DFT results

- N1 Nb1 (No. 225): r2SCAN0 atomic volume 10 Å3/atom; vs experimental value: volume = 10.47 Å³/atom (diffraction)
- Ag1 Ge1 Yb1 (No. 189): rev-vdW-DF2 E_f -0.5 eV/atom
- scheelite-type PbMoO4: BEEF-vdW atomic volume 16 Å3/atom; vs experimental value: volume = 14.88 Å³/atom (diffraction)
- hexagonal CuS: r2SCAN+rVV10 (remark: without LO-TO splitting) highest phonon wavenumber at q = 0 (without LO–TO splitting) 454 cm^-1; vs experimental value: CuS (P63/mmc): highest zone-centre phonon = 475 cm⁻¹ (film, Raman spectroscopy)
- Hg3Se2Br2 (C2/m), on the r2SCAN+rVV10 structure: evGW0 computed minimum direct band gap 2.98 eV; vs experimental value: band gap = 2.22 eV (direct)
- gillespite (BaFeSi4O10): B3LYP Fe spin moment 3.44 Bohr magnetons
- fcc Ca: vdW-DF3-opt2 bulk elastic modulus 17 GPa; vs experimental value: bulk modulus = 18.4 GPa (quoted experiment)
- Bi1 Eu1 O9 W2 (No. 62): HSE06+D3 cell length a 32.139 Å, b 5.616 Å, c-axis length 3.955 Å; vs experimental value: a = 32.295, b = 5.652, c = 3.985 Å (293 K, diffraction, on the paper's own axes)
- Cs1 Se3 Y1 Zn1 (No. 63), lattice parameters and atomic positions from r2SCAN+rVV10: QSGW computed energy gap 4.3 eV; vs experimental value: optical gap = 2.41 eV (orthorhombic, (010) face)
- eta′-Cu6Sn5: PBE0 E_f 0.0 eV/atom; vs experimental value: formation enthalpy = -0.07293 eV/atom (η', 298 K)
- Co1 Sb3 (No. 204): PBE0 computed energy gap 1.2 eV; vs experimental value: band gap = 0.03 eV (skutterudite, ultraviolet photoemission spectroscopy)
- O6 Rb1 Sc1 Se2 (No. 186), structure from r2SCAN relaxation: evGW0 computed energy gap 7.8 eV; vs experimental value: optical gap = 4.9 eV (298 K, UV-vis diffuse reflectance)
- Fe2B2O5 (P-1): HSEsol computed minimum direct band gap 3.38 eV; vs experimental value: band gap = 3.6 eV (absorption edge from diffuse reflectance)
- spinel Ni3S4: r2SCAN+D4 cell length a 9.375 Å; vs experimental value: a = 9.48 Å
- monoclinic CuF2 (No. 14): optB86b-vdW atomic volume 12 Å3/atom; vs experimental value: volume = 11.45 Å³/atom (diffraction)
- orthorhombic LuFeO3: vdW-DF2 computed minimum direct band gap 0.54 eV; vs experimental value: optical gap = 2.06 eV (orthorhombic perovskite, powder, UV-visible absorbance)